When orthorhombic CdHg3ZnTe5 (Imm2) (under 2 GPa) is calculated with HSE06, the calculated band gap is 0.7 eV.

We ran RS-DDH on tetragonal KCs4CuO2Se (P4/mmm) and found that its calculated band gap is 3.0 eV.

When Zn2NF (phase not stated) is measured, the band gap is 2.8 eV. When tetragonal Zn2NF (I41/amd) is calculated with PBEsol, the calculated band gap is 0.3 eV.

We ran HSEsol on trigonal Sn2SSeTe2 (P3m1) (under biaxial strain of -2% in the (0001) plane) and found that its calculated band gap is 0.0 eV.

We ran HSE06 on tetragonal Tl2ZnF4 (I4/mmm) and found that its calculated band gap is 4.8 eV.

We ran r2SCAN on SrLaIr (Cmcm) (on the lattice of SrLaCo) and found that its calculated band gap is 0.0 eV.

We ran HSE06 on orthorhombic Ag4Zn2InGa (Cmmm) (uniaxially strained by -0.75% along [001]) and found that its calculated band gap is 0.0 eV.

When cubic HfAuCu4 (F-43m) is calculated with HSE06, the calculated band gap is 0.0 eV.

When trigonal Zr2S (P-3m1) is calculated with HSE06, the calculated band gap is 0.0 eV.

When cubic TiRuAl2 (F-43m) ((001) plane strained biaxially by +2.4%, remaining dimensions unchanged) is calculated with HSE06, the calculated band gap is 0.8 eV.

We ran DD-RSH-CAM on tetragonal K5RbOTe2 (I4mm) and found that its calculated band gap is 2.9 eV.

When cubic MgNbCuNi (F-43m) is calculated with rMS-RPBEl, the calculated band gap is 0.0 eV.

In the lab, Cu2CdGeS4 (orthorhombic, Pmn21) shows a band gap of 2.05 eV. When kesterite Cu2CdGeS4 (I-4) is calculated with evGW0@PBEsol, the calculated band gap is 1.3 eV.

When rhombohedral SnSb2Te4 (R-3m) ((0001) plane strained biaxially by +2.4%, remaining dimensions unchanged) is calculated with HSE06, the calculated band gap is 0.6 eV.

When rhombohedral Ca2Ni3Sn (R-3m) is calculated with HSE06, the calculated band gap is 0.0 eV.

In the lab, unstrained LaNbO4 (monoclinic fergusonite, C2/c) shows a band gap of 4.35 eV (powder, UV-vis diffuse reflectance). When fergusonite LaNbO4 (C2/c) (uniaxially strained by +1.6% along [001]) is calculated with HSE06, the calculated band gap is 5.6 eV.